DFT results

[GGA-PBEsol] rock salt CNb: density of states within about 0.2 eV of the Fermi energy = 0.363 states/eV per atom, average band velocity magnitude at EF = 8.169 10⁵ m/s, arithmetic mean of the Voigt and Reuss shear moduli = 215.6 GPa, VRH-averaged elastic modulus E = 528.1 GPa, single-crystal elastic constant C11 = 712.5 GPa, single-crystal elastic constant C12 = 123.4 GPa [expt.: shear modulus 198 GPa (room-temperature experiment of Brown et al. 1966), Young's modulus 580 GPa, C11 620 GPa (rock salt, single crystal), C12 200 GPa (rock salt, single crystal)]
[PET-OMAD-S (machine-learned potential)] HfPtGe2 (space group Pmn21): E_f = -0.54 eV per atom
[PET-OMat-S (machine-learned potential)] CuPt-type As₂GaIn, biaxially strained by +1.5% in the (0001) plane: cell volume per atom = 27.4 Å³/atom
[r²SCAN] Pb3ZrTi2O9 (space group Cmmm), at 2.5 GPa: electron effective mass = 0.74 m₀
[GGA-PBE] cubic AgF₆TiTl₂ (space group Fm3̄m, no. 225), biaxially strained by +0.5% in the (001) plane: strain energy = -0.147 meV per atom, average in-plane normal stress (+ tensile, − compressive) = 0.165 GPa
[DFT-LDA] monoclinic IrPdPt₂Si₄ (space group Pm, no. 6), uniaxial strain ∥ [001]: +3%, transverse dimensions constant: density of states within about 0.2 eV of the Fermi energy = 0.270 states/eV per atom
[GGA-PBE] cubic FeNi (space group Pm3̄m, no. 221): net magnetic moment μ = 1.77 μ_B/atom [expt.: Fe0.5Ni0.5 (alloy, Fm-3m): saturation moment per atom 1.69 μB (experimental value quoted from Swartzendruber et al.)]
[GGA-PBE] tetragonal HfN₅Nb₂Ta₂ (space group I4mm, no. 107), biaxially strained by +0.75% in the (001) plane: cell volume per atom = 11.2 Å³/atom